Simulation summary

Formula & Symmetry & System & Theory & Remark & Result & experiment \\
\hline
monoclinic Rh$_2$Co$_3$Ni & #12 & +1% axial strain in the [001] direction & HSE06 & - & calculated band gap 0.00 eV & - \\
Fr6Te2SeS & P3 & - & r²SCAN & doubtful & mean electron mass 0.68 electron masses & - \\
Au1 Cr1 S2 & No. 166 & +2% biaxial strain in the (10-10) plane & PET-OMat-S (machine-learned potential) & - & volume 19.7 Å³ per atom & unstrained Au1 Cr1 S2 (R3m): volume = 18.78 Å³/atom (diffraction) \\
tetragonal GeS$_2$ & #122 & biaxial ε$_∥$ = +1.2%, (110) plane & HISS & - & calculated smallest direct gap 4.569 eV; energy relative to the unstrained cell 1.068 meV/atom; mean in-plane stress, positive in tension 0.593 GPa & - \\
YSc2InN4 & I4/mmm & +1% uniaxial strain along [110] & r²SCAN & - & calculated band gap 1.05 eV & - \\
tetragonal CuZr$_2$Sb$_3$ & #115 & - & PET-OMat-S (machine-learned potential) & - & volume 22.2 Å³ per atom & volume = 22.51 Å³/atom (diffraction) \\
rhombohedral GeSi$_8$C & #160 & at 4 gigapascals & HSE06 & - & volume 17.7 Å³ per atom & - \\
SnGe5S2Te4 & Cm & - & HSE06 & - & calculated band gap 0.69 eV & - \\
Cr5Ta & P6/mmm & - & r²SCAN & without LO-TO splitting & top optical phonon 404 cm⁻¹ & - \\
MgGa2SnN4 & I-42m & - & PBEsol & doubtful & mean electronic relative permittivity 6.354; long-wavelength refractive index (mean over directions) 2.521 & - \\
orthorhombic PtRh$_2$Cd & #65 & - & HSE06 & - & calculated band gap 0.00 eV & - \\
tetragonal La$_3$O$_4$At & #123 & - & SG4 & - & bulk modulus 57 GPa & - \\
tetragonal LiScO$_2$ & #122 & - & PBEsol & without LO-TO splitting & top optical phonon 652 cm⁻¹ & - \\
orthorhombic ScGaAl$_3$As$_5$ & #44 & - & r²SCAN & - & energy of formation -0.66 eV per atom & - \\
orthorhombic TiTaCu$_2$ & #47 & - & PBEsol & - & transverse speed of sound in a polycrystal 2.304 km/s; elastic Debye temperature 319.1 K & - \\
BaZnOSe & P63mc & - & r2SCAN+D3(BJ) & - & static permittivity 11.1 & - \\
rhombohedral In$_5$P$_4$As & #160 & - & TASK & - & hole mass (harmonic mean over directions) 0.211 m_e & - \\
orthorhombic CaNiPd & #74 & - & PBEsol & - & longitudinal speed of sound in a polycrystal 4.967 km/s; transverse speed of sound in a polycrystal 2.605 km/s; elastic Debye temperature 340.6 K & - \\
GeSi9 & I-4 & - & r²SCAN & doubtful: it includes the strain energy of another functional's geometry & energy of formation 0.00 eV per atom & - \\
NbAl2Mn3 & P4/mmm & on the lattice of HfAl2Mn3 & r²SCAN & - & net moment 1.45 μB per atom & - \\
orthorhombic SiC & #44 & biaxial ε$_∥$ = -0.8%, (100) plane & r²SCAN & - & lowest optical phonon at the zone centre (negative if imaginary) 264.6 cm⁻¹; mean lattice thermal conductivity at 300 K 239.4 W/(m K); mean lattice thermal conductivity at 300 K with a single isotope of each element 261.6 W/(m K) & unstrained SiC (phase not stated): thermal conductivity = 5 W/(cm K) (approximate value) \\
TiMn2Ga & Fm-3m & +1.2% biaxial strain in the (001) plane & r²SCAN & doubtful & lowest optical phonon at the zone centre (negative if imaginary) 175.7 cm⁻¹ & - \\
trigonal Zn$_2$STe & #156 & +1% axial strain in the [11$\bar{2}$0] direction & Stillinger-Weber (force field) & - & energy relative to the unstrained cell 0.889 meV/atom; uniaxial stress, positive in tension 1.144 GPa & - \\
orthorhombic Hf$_2$PbSiO$_8$ & #35 & with the lattice vectors of Hf$_2$SnSiO$_8$ & BEEF-vdW & - & calculated band gap 1.42 eV & - \\
NaLuTe2 & R-3m & - & r2SCAN+rVV10 & doubtful: it includes the strain energy of another functional's geometry & energy of formation -1.50 eV per atom & - \\
orthorhombic TiRh$_2$ & #65 & - & PET-OMat-S (machine-learned potential) & without LO-TO splitting & top optical phonon 262 cm⁻¹ & - \\
InCl & Cmcm & - & r2SCAN+rVV10 & - & volume 28.2 Å³ per atom & InCl (P213): volume = 29.56 Å³/atom (diffraction) \\
orthorhombic MoCuAl & #69 & - & HSEsol & - & calculated band gap 0.00 eV & - \\
cubic GeF$_4$ & #217 & at 6 gigapascals & vdW-DF-cx & without LO-TO splitting & top optical phonon 713 cm⁻¹ & - \\
ScInGaN3 & P3m1 & at 3 GPa & GW (G0W0 from HSE06) & - & calculated smallest direct gap 3.107 eV & - \\
CaICl & C2/m & - & r2SCAN+rVV10 & doubtful & hole mass (harmonic mean over directions) 1.045 m_e & - \\
δ-WN & P-6m2 & +2.25% shear strain between [0001] and [1-100] & WC & - & density of states within about 0.2 eV of the Fermi level 0.510 states/eV per atom; mean Fermi velocity 7.083 10⁵ m/s & - \\